DFT results

formula; symmetry; case; experimental value; functional; result
ZrTi3NbN5; I4mm; +2.4% biaxial strain in the (001) plane, other dimensions held; -; PBEsol; "density of electronic states g(E) within roughly 0.2 eV on either side of the Fermi level 0.424 states/eV per atom; energy difference ΔE with respect to the unstrained lattice 25.02 meV per atom; average in-plane stress (tensile positive) 15.62 GPa"
Mo2S3Te; -; sheet, strained +1.5% along both in-plane axes; -; PBEsol; electron effective mass 0.47 m_0
trigonal titanium(IV) oxide (TiO2); P3221; -; TiO2 (P42/mnm): volume 10.41 Å³/atom (diffraction); Buckingham (force field); V/N 21 Å^3/atom
hexagonal Pt3Zn3Sn2; P-6m2; -1.5% (0001) biaxial strain; -; PET-OMat-S (machine-learned potential); V/N 17 Å^3/atom
orthorhombic Ta3NbWMo3; Cmm2; (001)-plane biaxial strain: +1%, cell clamped out of plane; -; PBE; computed energy band gap 0.0 eV
orthorhombic RuCoH3; Cmcm; lattice parameters set to ZrCoH3 values; -; optB86b-vdW; "density of electronic states g(E) within roughly 0.2 eV on either side of the Fermi level 0.691 states/eV per atom; spin polarization near E_F -60.52 %; maximum local spin moment 1.618 μB"
cubic Ta2ReRu; Fm-3m; -; -; PBEsol; "density of electronic states g(E) within roughly 0.2 eV on either side of the Fermi level 0.648 states/eV per atom; mean carrier speed at the Fermi energy 4.622 10⁵ m/s"
monoclinic GeSi2N4; P21/m; under 5 GPa pressure; -; GFN1-xTB (tight binding); computed smallest valence-to-conduction band gap at the same k-point 4.207 eV